We ran DFT (r2SCAN) on Rb2BaV4O12 (space group P4/mmm, #123) and found that its net magnetic moment μ is 0.0 Bohr magnetons per atom.
We ran DFT (r2SCAN) on Li2SrSnS4 (space group I-42m, #121) (uniaxial [100] strain of +2.4%) (remark: doubtful) and found that its conduction-band effective mass is 0.72 mₑ.
When NbTi3Si2Ge2 (space group Pmmm, #47) is calculated with DFT (LDA), the cell volume per atom is 15 Å3/atom.
When ErNi4In (space group F-43m, #216) (constrained to the ErNi4Au lattice) is calculated with DFT-PBEsol, the mean nearest-neighbour (NN) spacing is 2.551 Å and the average In-site bond length (16 nearest neighbors) is 2.869 Å.
We ran DFT-PBE on Ti2CN (space group P3m1) (-1.2% uniaxial strain along [0001]) and found that its electronic density of states near the Fermi level (within about 0.4 eV) is 0.306 states/eV per atom, its strain energy Es is 2.192 meV atom⁻¹ and its σ (uniaxial, tension positive) is -5.449 GPa.
When Fe5Ni3 (space group Cmmm) (+2.4% biaxial strain in the (100) plane) is calculated with DFT-PBE, the electronic density of states near the Fermi level (within about 0.2 eV) is 1.167 states/eV per atom, the spin polarization near EF is 15.09 % and the largest local magnetic moment (spin contribution) is 2.175 Bohr magnetons.
We ran PBE+U on Ca12GdAl14 (space group C2/m, #12) and found that its lattice parameter a is 15.47 Å, its unit-cell edge length b is 9.745 Å, its c-axis length is 9.690 Å and its β angle of the conventional unit cell is 108.1 degrees.
When WN (space group P6_3mc, #186) is calculated with DFT-PBE, the bulk elastic modulus is 303 GPa. Experiment gives WN (P-6m2) a bulk modulus of 342 GPa (powder, hydrostatic volume compression).
When SiO2 (space group P6_222, #180) ((0001) in-plane biaxial strain of +1.2%) is calculated with PET-OMAD-S (machine-learned potential), the strain energy Es is 1.718 meV atom⁻¹ and the mean in-plane stress (negative in compression) is 1.656 GPa.
When Zn4SnSiO8 (space group I-4, #82) is calculated with rigid-ion Morse (force field), the cell volume per atom is 12 Å3/atom.
When Ti5SiN8 (space group F-43m, #216) ((001) in-plane biaxial strain of +1%) is calculated with PET-MAD-S 1.6 (machine-learned potential), the strain energy Es is 2.440 meV atom⁻¹ and the mean in-plane stress (negative in compression) is 3.776 GPa.
When Se (space group Pmma, #51) ((100) in-plane biaxial strain of +2.4%) is calculated with vdW-DF2, the electronic density of states near the Fermi level (within about 0.2 eV) is 0.689 states/eV per atom, the strain energy Es is 5.981 meV atom⁻¹ and the mean in-plane stress (negative in compression) is 1.505 GPa.
When MnFePdNi (space group Pmmm) is calculated with DFT-PBE, the electronic density of states near the Fermi level (within about 0.2 eV) is 1.037 states/eV per atom, the spin polarization near EF is -54.56 % and the largest local magnetic moment (spin contribution) is 3.359 Bohr magnetons.
When a sheet of C (+2% uniaxial strain in its plane, at right angles to a shortest lattice vector) is calculated with DFT-PBEsol (remark: doubtful: the k-mesh, or the interpolation on it, may be too coarse), the mean nearest-neighbour (NN) spacing is 1.425 Å, the d_min(C–first shell) is 1.425 Å, the longest C bond length in the first coordination shell is 1.446 Å and the in-plane transverse strain is -0.404 %.
When a sheet of AlN is calculated with PBE+D3, the electron affinity χ is 2.4 eV.
When Ba2LaMn3O7 (space group Pmmm, #47) is calculated with PBE+U, the largest local magnetic moment (spin contribution) is 4.380 Bohr magnetons.